AgInTe₂ (silver indium ditelluride) (I4̄2d), hafnium incorporated on the indium sublattice, substituted fraction x = 1/8 by LDA (remark: doubtful: the moment doesn't fit the electron count, so bands are partly filled on this k-mesh) -> net spin magnetization integrated over the cell 0.739 Bohr magnetons, maximum local spin moment 0.241 Bohr magnetons
Y₂Pt₃ZnGa₄ (P4̄m2), neutral gallium vacancy (site 3 of 3), relative to the pure elements, supercell of 30 atoms by HSE06 (remark: doubtful: it includes the strain energy of another functional's geometry) -> defect formation energy 1.46 eV
Co₃PdNi (Cmcm) by MS-B86bl -> DOS within ~0.2 eV of EF 0.746 states/eV per atom, spin polarisation in the vicinity of the Fermi level -59.99 %, maximum local spin moment 1.906 Bohr magnetons
ScTiN (100) surface (Pnma), 10.6 Å thick layer by PBEsol (remark: doubtful: the cells may differ in a second way, such as a distortion that only some of them made, so their differences needn't come from the stated change) -> γ_surf 1.90 J/m2
MoFeRh₁₄ (P4/mmm) by r2SCAN (remark: doubtful) -> DOS within ~0.4 eV of EF 1.105 states/eV per atom, spin polarisation in the vicinity of the Fermi level 1.75 %, maximum local spin moment 3.432 Bohr magnetons
Mg₃Zn₅O₈ (Fmm2), gold incorporated on the magnesium sublattice (site 2 of 2), substituted fraction x = 1/6 by LDA+U -> net spin magnetization integrated over the cell 0.990 Bohr magnetons, maximum local spin moment 0.433 Bohr magnetons
α-RuP4 (P21/c) by HSE06 -> atomic volume 15.3 A^3/atom; vs experimental value: RuP4 (P-1): volume = 15.44 Å³/atom (diffraction)
Sc₃TiN₄ (Cmmm), hydrogen incorporated on the nitrogen sublattice (next to 5 Sc and 1 Ti), substituted fraction x = 1/16 by PBEsol -> DOS within ~0.4 eV of EF 0.233 states/eV per atom
BeTe (F-43m), Ir substituting for Be, 1 in 27 by TASK -> net spin magnetization integrated over the cell 2.994 Bohr magnetons, maximum local spin moment 1.634 Bohr magnetons
BaPt₂Zn₂ (I4/mmm), neutral platinum interstitial, 25 atoms per supercell by r2SCAN -> DOS within ~0.4 eV of EF 0.332 states/eV per atom
Hf₂ZrVMn₂Si₄ (Cm) by PBEsol -> DOS within ~0.4 eV of EF 0.780 states/eV per atom, Hill-averaged shear modulus GH 93.16 GPa, VRH Young's modulus 236.8 GPa, maximum zone-centre vibrational frequency of the computational cell 501.7 1/cm, excess enthalpy over a mechanical mixture of C2/m HfZrMnSi₂ and C2/m HfVMnSi₂ 15.40 meV per atom, Poisson's ratio (Hill) 0.271
In₆AlP₂As₅ (Cm) by HSE06 -> theoretical maximum gap around the Fermi energy 0.819 eV, theoretical E_gap (HOMO-LUMO) 0.819 eV